Calculated properties

Formula  Space group  System  Theory  Remark  Result  observed
FeNi3  Fm-3m  -  PBE  -  mass per unit volume 8.590 g/cm³; ⟨dNN⟩ 2.442 Å; a 5.639 Å; shortest distance between nickel and a neighbouring atom 2.442 Å  -
PtRuMn6N2  P4/mmm  -  PBE  doubtful  a 3.882 Å; c lattice constant 7.754 Å; mass per unit volume 9.291 g/cm³; ⟨dNN⟩ 2.091 Å; shortest N nearest-neighbour distance 1.931 Å; first-shell N bond distance (max.) 1.946 Å  -
Zn3Cd5S8  Cm  -  MACE-MPA-0+D3(BJ) (machine-learned potential)  -  bulk modulus K 64 GPa  -
Al2Ga3InAs6  Cm  -  MACE-MPA-0 (machine-learned potential)  -  ΔHf -0.36 eV per atom  -
HfVTi2O8  Cmmm  +0.8% uniaxial strain along [100]  PBEsol  doubtful  electronic density of states near the Fermi level (within about 0.4 eV) 0.276 states/eV per atom; spin polarization around the Fermi energy 89.93 %  -
alpha-sodium metavanadate  -  -  r2SCANh  -  calculated band-gap energy 4.38 eV  band gap 3.1 eV (powder, 295 K, diffuse reflectance)
Rh2CaO4  Fd-3m  -  PET-OMat-S+D3(BJ) (machine-learned potential)  -  mean atomic volume 12.6 Å3/atom  Rh2CaO4 (Pnma): volume 10.48 Å³/atom (diffraction)
Hg3CdTe4  P-43m  -  LDA  -  Hill-averaged shear modulus GH 13.88 GPa; modulus of elasticity (Hill average) 38.17 GPa; second-order elastic constant C11 61.25 GPa; second-order elastic constant C12 45.51 GPa; second-order elastic constant C44 20.30 GPa; Poisson's ratio (Voigt–Reuss–Hill average) 0.375  -
ZnCd3Se4  Pm  -  LDA  -  mh* (harmonic average over directions) 0.135 m_e  -
Hf2Ba2Se3Te3  P-6m2  -  LDA+SOC  -  electronic density of states near the Fermi level (within about 0.2 eV) 0.269 states/eV per atom  -
triiron silicide (Fe3Si)  Pm-3m  -  PBEsol  -  magnetic moment per atom 1.54 Bohr magnetons per atom  Fe3Si (D0_3, Fm-3m): saturation moment per atom 1.15 μB (polycrystal, 300 K, MPMS magnetometry)
Al2InScN4  Pm  +1.5% biaxial strain in the (100) plane, other dimensions held  PBEsol  -  elastic strain energy 6.899 meV atom⁻¹; mean in-plane stress σ∥ (positive = tensile) 5.944 GPa  -
InGaNSb  P3m1  -  RPBE  -  electronic density of states near the Fermi level (within about 0.2 eV) 0.191 states/eV per atom  -
Sn3Y  Fm-3m  -  LDA  -  mean atomic volume 26.3 Å3/atom  -
FeAuF4  I4/mcm  -  PBE+U  -  calculated gap between occupied and unoccupied bands at the sampled k-points (may overestimate the band gap, reported as 0 below 0.1 eV) 0.69 eV  -
GaSc4Y3N8  Pmmm  -  PBEsol  -  mass per unit volume 5.336 g/cm³; ⟨dNN⟩ 2.260 Å; a 3.264 Å; b lattice parameter 6.493 Å; c lattice constant 9.226 Å; average nearest-neighbor distance at the 6-coordinate Ga site 2.230 Å  -
NaScSe2  R-3m  -  PBEsol  -  mass per unit volume 4.181 g/cm³; ⟨dNN⟩ 2.764 Å; a 3.883 Å; c lattice constant 20.61 Å; average nearest-neighbor distance at the 6-coordinate Sc site 2.699 Å  a = 3.919 Å (single crystal, single-crystal XRD)
Sn2CuAu  C2/m  -2% uniaxial strain along [001]  PET-OMAD-S (machine-learned potential)  -  elastic strain energy 2.936 meV atom⁻¹; axial stress under uniaxial loading (tensile positive) -2.463 GPa  -
wurtzite zinc oxide  P6_3mc  +1.5% biaxial strain in the (0001) plane, other dimensions held  PBE  -  elastic strain energy 4.763 meV atom⁻¹; mean in-plane stress σ∥ (positive = tensile) 4.126 GPa  -
GeAs2STe3  -  sheet  LDA  -  calculated band-gap energy 0.20 eV  -
Ti4Zr5HfSi6  Amm2  -  SevenNet-l3i5 (machine-learned potential)  -  mean atomic volume 17.6 Å3/atom  -
SnGe4Si  Imm2  +1% biaxial strain in the (001) plane  HSE06  -  calculated smallest valence-to-conduction band gap at the same k-point 0.388 eV  -
AlBSb2  R3m  +2.25% biaxial strain in the (0001) plane  r2SCAN  doubtful: the average over energy may be far from the value at the Fermi level itself, and can even change the other way  electronic density of states near the Fermi level (within about 0.2 eV) 0.025 states/eV per atom  -
MoTaSe2Te2  P3m1  -  PBE+D3(BJ)  -  c-axis resistivity scaling figure of merit (ρ0λ) 565.1 10⁻¹⁶ Ω m²  -